{"formula": "antiperovskite Ca3SnO", "sg": "Pm-3m", "case": "+0.75% biaxial strain in the (111) plane", "xc": "optB88-vdW", "mean atomic volume [Å³ per atom]": 22.5, "experiment": "unstrained Ca3SnO (Pm-3m): volume = 22.59 Å³/atom (diffraction)"}
{"formula": "Be1 S1 Se2 Zn2", "sg": "Imm2, No. 44", "xc": "DFT-PBEsol", "bulk elastic modulus [GPa]": 74}
{"formula": "ScMnPb", "sg": "P63/mmc", "xc": "DFT-r2SCAN", "lattice constant a [Å]": 4.775, "cell length c [Å]": 6.291, "ρ_calc [g/cc]": 8.209, "avg. NN distance rNN [Å]": 2.887}
{"formula": "Al1 Ru2 Sc2", "sg": "Immm, No. 71", "xc": "DFT-HSE06", "computed bandgap energy [eV]": 0.00}
{"formula": "I1 La1 N2 Th1", "sg": "P21/m, No. 11", "case": "at 3 GPa", "xc": "DFT-HSE06", "computed bandgap energy [eV]": 2.86}
{"formula": "Ir1 Ru1 W2", "sg": "Cmmm, No. 65", "xc": "HISS", "remark": "doubtful", "Fermi velocity averaged over the Fermi surface [10⁵ m/s]": 7.288}
{"formula": "As1 Ta3", "sg": "Pm-3n, No. 223", "xc": "WC", "DOS within ~0.2 eV of EF [states/eV per atom]": 0.447}
{"formula": "Ag2 Ga1 Zn1", "sg": "Fmmm, No. 69", "xc": "SCAN", "DOS within ~0.4 eV of EF [states/eV per atom]": 0.274}
{"formula": "α-NSe", "case": "at 1 GPa", "xc": "HSE06+D3(BJ)", "computed direct gap Eg,dir [eV]": 2.815}
{"formula": "In1 Mg1 Pt2", "sg": "P4/mmm, No. 123", "xc": "SOGGA", "remark": "doubtful", "Fermi velocity averaged over the Fermi surface [10⁵ m/s]": 9.482}
{"formula": "Al1 Co2 Fe1", "sg": "Fm-3m, No. 225", "case": "-3% biaxial strain in the (001) plane", "xc": "PBEsol+SOC", "net spin moment [μB/atom]": 1.23, "experiment": "unstrained Al1 Co2 Fe1 (Fm-3m): saturation moment per atom = 1.38 μB (at 4.2 or 5 K)"}
{"formula": "Mo1 S4 Zr1", "sg": "Pmmn, No. 59", "case": "+1.2% uniaxial strain along [100]", "xc": "OFR2", "DOS within ~0.4 eV of EF [states/eV per atom]": 0.583}
{"formula": "Ti2Ru3IrAl2", "sg": "P4/mmm", "xc": "DFT-r2SCAN", "mean atomic volume [Å³ per atom]": 13.9}
{"formula": "Nb1 Ru1 Ta1 V1", "sg": "P4mm, No. 99", "case": "on the lattice of TaVMoRu", "xc": "HSEsol", "remark": "without LO-TO splitting", "top zone-centre optical mode [cm-1]": 321}
{"formula": "Ga3 La1 Pd2", "sg": "P6/mmm, No. 191", "case": "on the lattice of LaCu2Ga3", "xc": "DFT-HSE06", "DOS within ~0.2 eV of EF [states/eV per atom]": 0.355}
{"formula": "F6 Nb1 V1", "sg": "I4/mmm, No. 139", "case": "-0.5% uniaxial strain along [110]", "xc": "DFT (LDA)", "DOS within ~0.4 eV of EF [states/eV per atom]": 0.561, "highest spin magnetic moment among all atomic sites [μB]": 2.196}